C7H4OCl2 (P21): theory against experiment

Volume
- calculated, rVV10: 12.13 Å³/atom
- calculated, vdW-DF3-opt1: 11.75 Å³/atom
- calculated, CHGNet 0.3.0+D3(BJ) (machine-learned potential): 11.79 Å³/atom
- calculated, LDA: 11.15 Å³/atom
- calculated, HSE06+D3: 12.83 Å³/atom
- calculated, r2SCAN+D3(BJ): 12.23 Å³/atom
- calculated, r2SCAN+rVV10: 12.03 Å³/atom
- experiment: 12.56 Å³/atom (120 K, diffraction)